crystal  space group  system  theory  result  lab value
K2GeAs2  Ibam  +3% biaxial strain in the (001) plane  GGA-PBEsol  lattice constant a 7.151 Å; lattice constant b 13.67 Å; lattice constant c 6.504 Å; density 3.141 g/cm³; mean distance to the nearest neighbour 2.862 Å; shortest distance from K to its first shell of neighbours 3.451 Å  K2GeAs2 (Ibam): a = 7.028, b = 13.292, c = 6.548 Å (diffraction, on the paper's own axes)
K4Li2AsP  Amm2  +3% biaxial strain in the (001) plane  GGA-PBE  lattice constant a 6.115 Å; lattice constant b 10.33 Å; lattice constant c 7.842 Å; density 1.851 g/cm³; mean distance to the nearest neighbour 2.935 Å; shortest distance from Li to its first shell of neighbours 2.395 Å  -
Ga4Al3As7  Cm  -1.2% biaxial strain in the (100) plane  DFT-LDA  lattice constant a 13.30 Å; lattice constant b 3.942 Å; lattice constant c 11.80 Å; density 4.771 g/cm³; mean distance to the nearest neighbour 2.421 Å; shortest distance from As to its first shell of neighbours 2.417 Å  -
Sn2Si5Ge  P3m1  +0.5% uniaxial strain along [11-20]  r²SCAN  lattice constant a 4.058 Å; lattice constant c 13.37 Å; density 3.910 g/cm³; mean distance to the nearest neighbour 2.450 Å; shortest distance from Si to its first shell of neighbours 2.383 Å; longest distance from Si to its first shell of neighbours 2.600 Å  -